At the DFT (PBEsol) level, monoclinic ordered Sn0.5Si0.5O2 [P2, #3] ((001) biaxial strain, ε = -2%) shows a theoretical smallest direct gap of 2.638 eV.
According to HSEsol, rhombohedral Li2VNbO6 [R3, #146] (lattice parameters set to Li2TaNbO6 values) has a theoretical smallest direct gap of 4.036 eV.
At the hybrid DFT (HSE06) level, tetragonal Ba3Ge2 [P4_32_12, #96] (lattice parameters set to Ba3Sn2 values) (remark: doubtful: the step to a band edge, which was taken from another method's bands, may not hold here) shows a theoretical smallest direct gap of 0.654 eV.
At the PBE0@PBE level, cubic KCaHfNbO6 [F-43m, #216] shows a theoretical smallest direct gap of 5.101 eV.
Experimentally, CdSiAs2 (chalcopyrite, I-42d) has a band gap of 1.52 eV (300 K, direct, undoped). According to B3LYP, chalcopyrite CdSiAs2 [I-42d, #122] ((001) biaxial strain, ε = +3%) has a theoretical smallest direct gap of 1.136 eV.
At the PBE0 level, orthorhombic ordered Si0.5Ge0.5 [Imm2, #44] shows a theoretical smallest direct gap of 1.805 eV.
Experiment gives BaSrTi2O6 (alloy, Pm-3m) a smallest direct gap of 3.96 eV (film, optical transmittance). At the DFT (r2SCAN) level, tetragonal BaSrTi2O6 [P4mm, #99] ((001) biaxial strain, ε = +1.6%) shows a theoretical smallest direct gap of 2.263 eV.
According to DFT (LDA), orthorhombic BaPbTi2O6 [Amm2, #38] has a theoretical smallest direct gap of 2.581 eV.
According to hybrid DFT (HSE06), trigonal InGaAl2Sb4 [P3m1, #156] (under biaxial strain of -3% in the (0001) plane, other dimensions fixed) has a theoretical smallest direct gap of 0.817 eV.
According to HSE06@PBE, orthorhombic Sn2GeSiO8 [Imm2, #44] ((001) biaxial strain, ε = -3.6%) has a theoretical smallest direct gap of 3.452 eV.
Measurements on unstrained TiO2 (anatase, I41/amd) find a smallest direct gap of 3.98 eV (experiment quoted from earlier work). According to GFN1-xTB (tight binding), TiO2(B) ((001) biaxial strain, ε = +1.5%) has a theoretical smallest direct gap of 2.114 eV.
According to PBE0@PBE, Li2PNbS6 [R3] (+1% uniaxial strain along [1-100]) has a theoretical smallest direct gap of 2.352 eV.
At the PBE+D3(BJ) level, monoclinic In3TeSeS [Cm, #8] ((100) biaxial strain, ε = +2%) shows a theoretical smallest direct gap of 0.403 eV.
At the DFT (PBE) level, LuCuNBr [P3m1] (on the lattice of LuCuNI) shows a theoretical smallest direct gap of 1.899 eV.
At the PBE0@PBE level, rhombohedral Mg2SnSiO6 [R3, #146] shows a theoretical smallest direct gap of 5.879 eV.
At the HSE06@PBE level, trigonal BaSr2MgGe2O8 [P-3m1, #164] (lattice parameters set to BaSr2MgSi2O8 values) shows a theoretical smallest direct gap of 5.769 eV.
At the HSEsol level, a 2D sheet of IrBr3 shows a theoretical smallest direct gap of 3.185 eV.
At the DFT (r2SCAN) level, a sheet of GeBi2Te4 (-1% uniaxial strain along a shortest lattice vector) shows a theoretical smallest direct gap of 0.752 eV.
At the mBJ level, monoclinic ordered In0.75Ga0.25N [Pm, #6] (under uniaxial strain of +3% in the [010] direction) shows a theoretical smallest direct gap of 1.096 eV.
At the HSE06@PBE level, wolframite InTaO4 [P2/c, #13] (lattice parameters set to YTaO4 values) shows a theoretical smallest direct gap of 4.834 eV.
According to HSE06@PBE, Rb2AgInCl6 double perovskite (under biaxial strain of -1.5% in the (001) plane, other dimensions fixed) has a theoretical smallest direct gap of 2.254 eV.
At the GLLB-SC level, monoclinic InAl5N6 [Cm, #8] shows a theoretical smallest direct gap of 3.982 eV.
According to DFT (PBEsol), orthorhombic ordered AlP0.25As0.75 [Pmm2, #25] has a theoretical smallest direct gap of 1.296 eV.
At the GW (G0W0@PBE) level, Mg2STe [P3m1] (+2.4% biaxial strain in the (11-20) plane) shows a theoretical smallest direct gap of 2.371 eV.